Simulation summary

We ran GGA-PBE on Hf1 Rb4 S4 (P-421c) and found that its net magnetization is 0.00 μ_B/atom.

When As1 Ba2 Rb2 (R-3m) is calculated with optB86b-vdW, the net magnetization is 0.00 μ_B/atom.

When As2 S1 Se2 (P21) is calculated with HSE06+D3, the atomic volume is 25.8 A^3/atom.

When FeO (P21/m) (start: HSE06) is calculated with spin-polarised G₀W₀@HSE06, the energy of the lowest unoccupied d state relative to the CBM (G0W0 on HSE06) is 2.23 eV.

We ran r2SCAN+rVV10 on Al1 Na3 P2 (Ibam) and found that its theoretical band gap Eg is 1.85 eV.

We ran GGA-PBE on Li1 Pt1 Pu1 (P63/mmc) and found that its maximum atomic magnetic moment μ_max is 4.91 μ_B, its magnetization is 0.00 T, its Fermi-level spin polarization magnitude is 0.0 % and its energy by which FM order is favored over the best competing order is -13 meV per magnetic atom.

We ran r2SCAN+rVV10 on As1 Na1 V1 (P4/nmm) and found that its theoretical band gap Eg is 0.00 eV.

We ran r²SCAN on Eu2 Ga3 Si1 (P6/mmm) and found that its net magnetization is 2.36 μ_B/atom.

When As2 Au1 Fe1 Li2 (P-4m2) is calculated with r²SCAN, the enthalpy of formation is -0.41 eV/atom.

When cubic Laves phase LaIr2 is calculated with r²SCAN, the atomic volume is 19.0 A^3/atom. Experiment gives it a volume of 18.92 Å³/atom (diffraction).

When Cs9 Ni8 O17 (P1) is calculated with r2SCAN+U, the atomic volume is 22.1 A^3/atom.

We ran r²SCAN on O2 S2 Sc2 Ti1 (P63/mmc) and found that its atomic volume is 14.1 A^3/atom.

We ran r2SCAN+U on Sr2NiRhO6 (C2/m) and found that its atomic volume is 12.8 A^3/atom.

When Ca4Zr3TiO12 (P-1) is calculated with HSE06, the net magnetization is 0.00 μ_B/atom.

We ran r²SCAN on CsBa2Co2F9 (R3m) and found that its maximum atomic magnetic moment μ_max is 2.57 μ_B, its magnetization is 0.00 T and its energy by which FM order is favored over the best competing order is -26 meV per magnetic atom.

When Cs2Hg2I5Br (P1) is calculated with r²SCAN, the net magnetization is 0.00 μ_B/atom.

When LuMg2RuO6 (R3) is calculated with r²SCAN, the enthalpy of formation is -2.53 eV/atom.

We ran r2SCAN+U on MnOs2O6 (C2/m) and found that its atomic volume is 11.0 A^3/atom.

We ran HSE06 on Ge1 Nb2 Te4 (P21/c) and found that its theoretical band gap Eg is 0.20 eV.

When Hf2 Os1 P2 Rh1 (P21/m) is calculated with r²SCAN, the enthalpy of formation is -1.13 eV/atom.

We ran HSE06 on CaAl2Si2-type BaCd2As2 and found that its enthalpy of formation is -0.76 eV/atom.

We ran PBE with independent particles and HSE06's gap, at long wavelengths on Ho1 In2 O6 Sm1 (Amm2) (gap: HSE06, wavelength: 589, thickness: 500) and found that its zero-frequency IPA refractive index n(0) is 2.08 and its zero-frequency birefringence at the independent-particle level is 0.085.

We ran HSE06 on Cl9 Na2 Ta3 (C2/m) and found that its theoretical direct band gap is 1.82 eV.

We ran r²SCAN on As1 K1 Mn1 (P4/nmm) and found that its atomic volume is 24.8 A^3/atom.